| crystal | symmetry | case | functional | remark | result | expt. |
|---|---|---|---|---|---|---|
| α-AuSe | - | - | PBE+D3 | - | D(E) averaged from about 0.2 eV below to about 0.2 eV above E_F 0.186 states/eV per atom | - |
| Sb4SeTe5 | No. 10 | 2D slab, 3 layers | HSEsol | - | theoretical energy band gap 0.52 eV | - |
| SnPtS | No. 198 | substitutional iodine on the sulfur site, 25% I | DFT-PBE | - | theoretical largest E_g near the Fermi energy 0.285 eV; theoretical HOMO-LUMO energy gap ΔE_HL 0.000 eV | - |
| rutile MoO2 | - | (100) slab, 11.7 Å film | DFT-PBE | doubtful | D(E) averaged from about 0.2 eV below to about 0.2 eV above E_F 0.377 states/eV per atom; spin polarization ratio near the Fermi energy 31.62 %; maximum site-projected spin moment 1.780 Bohr magnetons | - |
| WGeSi | I4mm | (100) surface, 4.9 Å film | WC | doubtful: it includes the strain energy of another functional's geometry | E_surf 2.37 J/m2 | - |
| VTiSi4 | No. 22 | - | DFT-PBEsol | - | average volume per atom 13.2 Å³/atom | - |
| BN | No. 187 | 2D slab, 1 layer | rev-vdW-DF2 | - | theoretical energy band gap 4.29 eV | BN (P-6m2): optical gap = 6.1 eV (film, 1 layer, 10 K, deep-UV reflectance and photoluminescence) |
| MoSTe | No. 8 | 2D slab, 2 layers | PBE+D3(BJ) | doubtful | E_vac − E_VBM 4.49 eV | - |
| TiZrO4 | No. 12 | (001) slab, 6.5 Å film | DFT-PBEsol | - | average nearest-neighbor distance 1.883 Å; separation of the film's two opposite outermost atomic planes 6.358 Å; shortest interatomic distance 1.615 Å | - |
| NiFeB2 | No. 38 | - | DFT-PBEsol | - | magnetization M 0.23 μB per atom | - |
| NiPdSi2 | No. 26 | (010) slab, 17.8 Å film | DFT-PBEsol | - | D(E) averaged from about 0.2 eV below to about 0.2 eV above E_F 0.424 states/eV per atom | - |
| zincblende TiC | No. 216 | - | DFT-PBE | - | average volume per atom 13.2 Å³/atom | TiC (Fm-3m): volume = 10.13 Å³/atom (diffraction) |